{"compound": "ordered Mg0.5Zn0.5Te", "space_group": "P3m1, #156", "system": "As replacing Te (AsTe) (site 5 of 6), 5.56% As doping", "method": "PBEsol", "remark": "doubtful", "net magnetic moment of the simulation cell (spin only) [Bohr magnetons]": 0.470, "maximum local spin moment [Bohr magnetons]": 0.090}
{"compound": "orthorhombic GeS", "space_group": "Pnma", "system": "sheet, 1 layer", "method": "rev-vdW-DF2", "E_vac − E_CBM [eV]": 3.52, "expt.": "GeS (Pnma): electron affinity = 4.11 eV (photoemission ionisation energy minus band gap)"}
{"compound": "Nb5Si3", "space_group": "P63/mcm, #193", "system": "neutral Nb vacancy (VNb) (8-fold site), simulation box of 32 atoms", "method": "PBE", "maximum host-atom displacement Δr_max [Å]": 0.107}
{"compound": "NaYbS2(11-20) surface", "space_group": "R-3m, #166", "system": "film thickness 7.7 Å", "method": "PET-OMat-S (machine-learned potential)", "E_surf [J/m^2]": 0.76}
{"compound": "WNbSi4", "space_group": "C2/m, #12", "method": "r²SCAN", "near-Fermi-level density of states (DOS, window half-width ≈ 0.4 eV) [states/eV per atom]": 0.254}
{"compound": "TiSiO4(100) surface", "space_group": "Cmmm, #65", "system": "film thickness 12.5 Å", "method": "PBEsol+U", "remark": "doubtful: it includes the strain energy of another functional's geometry", "E_surf [J/m^2]": 1.03}
{"compound": "MoSSe", "space_group": "C2/m, #12", "system": "2D form, layer count 2", "method": "BLYP", "mh* (harmonic average over directions) [m0]": 1.185}
{"compound": "InAlSe3", "space_group": "R3c, #161", "method": "PBE", "remark": "doubtful: it includes the strain energy of another functional's geometry", "E_form [eV atom⁻¹]": -0.59}